{"compound": "C6H6F8O6", "space_group": "C2/c", "system": "at 1 GPa", "method": "LDA", "volume [Å³ per atom]": 9, "experimental value": "C6H6F8O6 (C2/c) at ambient pressure: volume = 11.06 Å³/atom (293 K, diffraction)"}
{"compound": "Nb10Mo", "space_group": "C2/m", "system": "at 2 GPa", "method": "PBEsol", "volume [Å³ per atom]": 17}